## NaAs (P2_12_12_1), at 3 gigapascals
GGA-PBEsol results
lattice constant a: 5.760 Å
lattice constant b: 5.968 Å
lattice constant c: 10.14 Å
density: 3.734 g/cm³
mean distance to the nearest neighbour: 2.636 Å

## SnSiGe2 (Pmm2), -2% (010) biaxial strain
r²SCAN results
lattice constant a: 4.042 Å
lattice constant b: 4.187 Å
lattice constant c: 17.19 Å
density: 5.003 g/cm³
mean distance to the nearest neighbour: 2.477 Å
shortest distance from Sn to its first shell of neighbours: 2.544 Å

## Cr3Ru3AsP2 (Amm2)
GGA-PBE results
lattice constant a: 3.747 Å
lattice constant b: 10.70 Å
lattice constant c: 6.172 Å

## Y2VPO8 (I-4m2)
r²SCAN results
lattice constant a: 7.026 Å
lattice constant c: 6.161 Å
density: 4.234 g/cm³
mean distance to the nearest neighbour: 1.739 Å
shortest distance from P to its first shell of neighbours: 1.545 Å
longest distance from P to its first shell of neighbours: 1.545 Å

## Cd3ZnTe2Se2 (Amm2), [001] axis strained uniaxially by -1.2%
r²SCAN results
lattice constant a: 4.416 Å
lattice constant b: 8.907 Å
lattice constant c: 12.30 Å
density: 5.600 g/cm³
mean distance to the nearest neighbour: 2.628 Å
shortest distance from Cd to its first shell of neighbours: 2.646 Å

## manganese sulfide (R-3m)
GGA-PBE results
lattice constant a: 3.639 Å
lattice constant c: 8.828 Å
density: 4.280 g/cm³
mean distance to the nearest neighbour: 2.565 Å
expt.: MnS (Fm-3m): density 4 g/cm³

## Mg2CoTa2O8 (C2/c)
PBE+U results
lattice constant a: 19.05 Å
lattice constant b: 5.997 Å
lattice constant c: 5.195 Å
β of the conventional cell: 90.20 °

## PbSn3S4 (R-3m), at 6 gigapascals
GGA-PBE results
lattice constant a: 4.035 Å
lattice constant c: 39.56 Å
density: 6.176 g/cm³
mean distance to the nearest neighbour: 2.844 Å
shortest distance from Pb to its first shell of neighbours: 2.907 Å
longest distance from Pb to its first shell of neighbours: 2.907 Å

## LiAuAsCl (Pmmn)
GGA-PBEsol results
remark: doubtful
lattice constant a: 4.757 Å
lattice constant b: 4.758 Å
lattice constant c: 6.941 Å
mean distance from the Au site to its 7 nearest neighbours: 2.872 Å

## SeBr (Aea2)
rev-vdW-DF2 results
lattice constant a: 15.16 Å
lattice constant b: 6.379 Å
lattice constant c: 4.724 Å
density: 4.620 g/cm³
mean distance to the nearest neighbour: 2.403 Å
shortest distance from Br to its first shell of neighbours: 2.466 Å
expt.: a = 14.069, b = 6.744, c = 5.309 Å (diffraction, on the paper's own axes)

## osmium (P6_3/mmc)
GGA-PBEsol results
lattice constant a: 2.729 Å
lattice constant c: 4.311 Å
density: 22.72 g/cm³
mean distance to the nearest neighbour: 2.670 Å
shortest distance from Os to its first shell of neighbours: 2.670 Å
longest distance from Os to its first shell of neighbours: 2.729 Å
expt.: a = 2.735, c = 4.318 Å (hcp), density 22.5 g/cm³ (at STP)

## MnP-type nickel monosilicide
GGA-PBEsol results
lattice constant a: 5.116 Å
lattice constant b: 3.353 Å
lattice constant c: 5.506 Å
density: 6.102 g/cm³
mean distance to the nearest neighbour: 2.265 Å
shortest distance from Si to its first shell of neighbours: 2.265 Å
expt.: a = 5.173, b = 3.338, c = 5.605 Å (diffraction, on the paper's own axes), density 5.86 g/cm³ (B31 (MnP type))

## tin dioxide (I4/m), [001] axis strained uniaxially by -1.6%
GGA-PBE results
lattice constant a: 10.87 Å
lattice constant c: 3.182 Å
density: 5.327 g/cm³
mean distance to the nearest neighbour: 2.085 Å
shortest distance from Sn to its first shell of neighbours: 2.082 Å
longest distance from Sn to its first shell of neighbours: 2.155 Å
expt.: unstrained SnO2 (cassiterite, tetragonal, P42/mnm): density 6.992 g/cm³ (X-ray)

## GeSiO4 (C2), -1% uniaxial strain along [001]
GGA-PBEsol results
lattice constant a: 8.950 Å
lattice constant b: 5.059 Å
lattice constant c: 8.340 Å
density: 2.898 g/cm³
mean distance to the nearest neighbour: 1.674 Å
shortest distance from Si to its first shell of neighbours: 1.618 Å

## TmMn9Ag2 (P63/mmc)
GGA-PBE results
lattice constant a: 5.000 Å
lattice constant c: 15.78 Å

## LaPd2As2 (I4/mmm)
r²SCAN results
lattice constant a: 4.329 Å
lattice constant c: 10.45 Å
density: 8.504 g/cm³
mean distance to the nearest neighbour: 2.691 Å
shortest distance from As to its first shell of neighbours: 2.519 Å
longest distance from As to its first shell of neighbours: 2.553 Å

## LaPrCr2O6 (Pmc2_1)
PBE+U results
lattice constant a: 7.859 Å
lattice constant b: 5.537 Å
lattice constant c: 5.606 Å

## SnRuAs2 (R3m), at 2 GPa
GGA-PBEsol results
lattice constant a: 4.016 Å
lattice constant c: 19.80 Å
density: 6.659 g/cm³
mean distance to the nearest neighbour: 2.419 Å
shortest distance from As to its first shell of neighbours: 2.344 Å
longest distance from As to its first shell of neighbours: 2.639 Å

## Ca2Ni5Ga6Al6 (R-3m)
GGA-PBE results
lattice constant a: 8.901 Å
lattice constant c: 13.11 Å

## tetragonal zirconia, +1.2% (001) biaxial strain
GGA-PBEsol results
lattice constant a: 3.628 Å
lattice constant c: 5.154 Å
density: 6.033 g/cm³
mean distance to the nearest neighbour: 2.085 Å
shortest distance from O to its first shell of neighbours: 2.085 Å
longest distance from O to its first shell of neighbours: 2.085 Å
expt.: unstrained ZrO2 (tetragonal, P42/nmc): a = 5.11 Å (face-centred fluorite-type cell), density 6.1 g/cm³ (high-temperature form)

## tetragonal strontium tungstate
GGA-PBE results
lattice constant a: 5.487 Å
lattice constant c: 12.13 Å
density: 6.099 g/cm³
mean distance to the nearest neighbour: 1.934 Å
shortest distance from W to its first shell of neighbours: 1.798 Å
longest distance from W to its first shell of neighbours: 1.798 Å
expt.: a = 5.416, c = 11.95 Å (scheelite), density 6.372 g/cm³ (tetragonal, X-ray)

## HfAgGa2 (P4/mmm), -3% (001) biaxial strain
r²SCAN results
lattice constant a: 4.051 Å
lattice constant c: 4.034 Å
density: 10.68 g/cm³
mean distance to the nearest neighbour: 2.858 Å
shortest distance from Hf to its first shell of neighbours: 2.858 Å
longest distance from Hf to its first shell of neighbours: 2.864 Å

## AuSn2Sb2 (P-3m1), at 2 gigapascals
GGA-PBE results
lattice constant a: 3.349 Å
lattice constant c: 25.80 Å
density: 8.986 g/cm³
mean distance to the nearest neighbour: 3.137 Å

## PdPt3SiGe3 (Pm)
GGA-PBEsol results
lattice constant a: 5.692 Å
lattice constant b: 3.643 Å
lattice constant c: 6.095 Å
density: 12.32 g/cm³
mean distance to the nearest neighbour: 2.471 Å
β of the conventional cell: 90.09 °